Computed values

Q: What does r2SCAN meta-GGA give for Pt substituting for Pb in β-PbO2 (space group P42/mnm) (1 in 8) (remark: doubtful: the cell may not be fully relaxed)?
A: The a is 4.927 Å, the unit cell dimension c is 3.383 Å, the ⟨dNN⟩ (dopant site, 6-fold coordination) is 2.021 Å and the volume change per atom is -2.932 %.

Task: estimate the HISS result for the (010) surface of Li2CaBr4 (space group C2/m) (8.5 Å film).
Answer: calculated Eg 5.88 eV

Q: What does MN15 give for SnO₂ (space group Fd-3m)?
A: The calculated Eg is 5.42 eV.
Experimentally, SnO2 (P42/mnm) has a band gap of 3.7 eV (n-type).

Q: What does PET-OMAD-S (machine-learned potential) give for Pt substituting for Ta in TaS2 (space group R-3m) (1 in 8) (remark: doubtful: it includes the strain energy of another functional's geometry)?
A: The substitution energy E_sub is 2.72 eV.

Q: What does HISS give for the (001) surface of PdAu₂Sn₂ (space group C2/c) (slab thickness = 13.1 Å)?
A: The calculated Eg is 0.00 eV.

Task: estimate the HSE12s result for the (010) surface of Rb2CuVS4 (space group Fddd) (16.6 Å film).
Answer: calculated Eg 1.76 eV

Task: estimate the mBEEF result for the (001) surface of orthorhombic CaNbO₃ (slab thickness = 5.5 Å) (remark: doubtful: it includes the strain energy of another functional's geometry).
Answer: γ_surf 1.11 J/m²

Q: What does HISS give for the Br_Cl defect in double perovskite Cs₂NaBiCl₆ (substitution level 1/18)?
A: The calculated maximum gap around the Fermi energy is 5.006 eV and the calculated highest occupied to lowest unoccupied eigenvalue gap is 5.006 eV.
In experiments on undoped Cs2NaBiCl6 (Fm-3m), the optical gap is 3.1 eV (powder, diffuse reflectance).